Computed values

monoclinic Cu8Mg4Ge4Te15Se (100) surface in Cm, no. 8; DFT-r2SCAN; surface energy γ 0.33 J/m^2
monoclinic Hg3SeS2 in Cc, no. 9; r²SCAN+rVV10; equilibrium crystal shape (ECS) elongation 1.05; Wulff shape flatness 1.01; largest {hkl} Wulff area fraction 29 %; weighted surface energy of the Wulff shape 0.347 J/m^2; nanoparticle formation energy (size 5 nm) -0.132 eV/atom; ECS sphericity 0.92
orthorhombic CuB4O7 (copper tetraborate) in Cmcm, no. 63, bands: r2scan, kelvin: 600; r²SCAN+DMFT on the frontier bands at 600 K; instantaneous m_loc along one axis (DMFT, frontier bands) 1 μB
α2-Ti3Ga; DFT-r2SCAN; volume 16.2 Å^3/atom; vs lab value: volume 16.54 Å³/atom (diffraction)
orthorhombic GaOF in Cmmm, no. 65; DFT-HSE06; calculated bandgap energy 4.59 eV
tetragonal TiCoRh2 in P4/mmm, no. 123, no spin; DFT-r2SCAN; D_calc 9.75 g/cm^3; cohesive energy Ec 5.23 eV/atom; total DOS at the Fermi energy 1.627 per eV per atom
Mg2ZnTe3 in Cmc21; DFT-r2SCAN; net spin moment 0.00 μB per atom
Ba4In2Te2Se5 in P4/mbm, Rb on Ba's site; r²SCAN+rVV10, against HSE06's band edges; acceptor transition level relative to the valence band maximum 0.47 eV; energy separation between the deepest defect level and the nearest band edge 0.47 eV
rhombohedral Ti11ReB24 (01-12) surface in R-3m, no. 166; DFT-r2SCAN; surface energy γ 3.51 J/m^2
HfTiN in P4/nmm; DFT-r2SCAN; E_f -1.34 eV/atom
trigonal FeCo4Al in P3m1, no. 156; r²SCAN+rVV10; bulk modulus 192 GPa
Ti8N5 in C2/m; DFT-r2SCAN; volume 11.6 Å^3/atom